Computed values

Calculations on ScGe3 [P63/mmc] with PET-OMat-S (machine-learned potential) yield an E_f of -0.26 eV/atom.
Calculations on Co5Ti6 [Immm, orthorhombic] with r²SCAN+rVV10 yield an E_f of -0.22 eV/atom.
Calculations on TiSn3Se8 [P-3m1, trigonal] with r²SCAN+rVV10 (remark: doubtful: it includes the strain energy of another functional's geometry) yield an E_f of -0.63 eV/atom.
Calculations on Zr3PtS8 [P-3m1] with LDA (remark: doubtful: it includes the strain energy of another functional's geometry) yield an E_f of -1.40 eV/atom.
With PBEsol+SOC, we obtain for ThPb [I41/amd] an E_f of -0.30 eV/atom.
With r²SCAN, we obtain for Mn4CuC2As [P-6m2, hexagonal] an E_f of -0.02 eV/atom.
Calculations on Fe2Ga3 [P-3m1] with r²SCAN yield an E_f of -0.10 eV/atom.
With SevenNet-0 (machine-learned potential), we obtain for LiMg2La [Fm-3m] an E_f of -0.02 eV/atom.
Calculations on UZr2O6 [C2/m, monoclinic] with OFR2 (remark: doubtful: it includes the strain energy of another functional's geometry) yield an E_f of -3.42 eV/atom.
Calculations on BaTeSe2 [P4mm, tetragonal] with PBEsol yield an E_f of -1.07 eV/atom.
Calculations on V2CuZn [Ama2] with PBEsol yield an E_f of 0.14 eV/atom.
With mBEEF, we obtain for Be4ZnTe5 [I-4m2] (remark: doubtful: it includes the strain energy of another functional's geometry) an E_f of -0.48 eV/atom.
With r²SCAN+rVV10, we obtain for Pb2SBr2 [R-3m, rhombohedral] an E_f of -1.01 eV/atom.
With r²SCAN, we obtain for RuAu5 [C2/m] an E_f of 0.21 eV/atom.
With r²SCAN+SOC, we obtain for Sc4CAs2 [I4/mmm, tetragonal] an E_f of -1.14 eV/atom.
Calculations on CsYCdCl6 [P312, trigonal] with r²SCAN yield an E_f of -2.16 eV/atom.
Calculations on MgGaScSe2STe [P1, triclinic] with PET-MAD-S 1.6 (machine-learned potential) yield an E_f of -1.19 eV/atom.
Calculations on Ti2Co3Al2 [R3m, rhombohedral] with SevenNet-l3i5 (machine-learned potential) yield an E_f of -0.25 eV/atom.
Calculations on Ta3Hg [Pm-3n, cubic] with RPA@r²SCAN (remark: doubtful: it includes the strain energy of another functional's geometry) yield an E_f of 0.23 eV/atom.
With r²SCAN, we obtain for MoTaNb2W4 [C2/m] an E_f of -0.08 eV/atom.
With PBEsol, we obtain for Y3FeIn [Pm-3m, cubic] an E_f of -0.08 eV/atom.
Calculations on C18H12 [C2/c] with rVV10 yield an E_f of -0.10 eV/atom. Experiment gives it a formation enthalpy of 145 kJ/mol (298.15 K, combustion calorimetry).
With LDA, we obtain for TiPt3Li2 [Cmmm, orthorhombic] an E_f of -0.80 eV/atom.
Calculations on LaScPd2InGa [P2/m, monoclinic] with SevenNet-0 (machine-learned potential) yield an E_f of -0.79 eV/atom.
With HSE06, we obtain for Zr2NbMo3 [R-3m] an E_f of -0.11 eV/atom.
Calculations on Sr2Zn3Ge5 [P-4m2, tetragonal] with BEEF-vdW yield an E_f of -0.24 eV/atom.
Calculations on NbAl3 [Pmm2, orthorhombic] with PBEsol yield an E_f of -0.24 eV/atom. In the lab, NbAl3 (I4/mmm) shows a formation enthalpy of -28.4 kcal/mol (298 K).
With PET-MAD-S 1.6 (machine-learned potential), we obtain for LiAgPb2Te2F2 [P-4m2, tetragonal] an E_f of -1.31 eV/atom.
With RPA@r²SCAN, we obtain for HfRuGe [P-6m2, hexagonal] an E_f of -0.54 eV/atom.
Calculations on LiCoCl3 [Cmc21, orthorhombic] (ferromagnetic) with rev-vdW-DF2 yield an E_f of -1.18 eV/atom.
With PBEsol, we obtain for CO2 [P42/mnm, tetragonal] (remark: doubtful: it includes the strain energy of another functional's geometry) an E_f of -1.25 eV/atom.
Calculations on Mo4Rh3Ni3 [P3m1, trigonal] with optPBE-vdW (remark: doubtful: it includes the strain energy of another functional's geometry) yield an E_f of 0.11 eV/atom.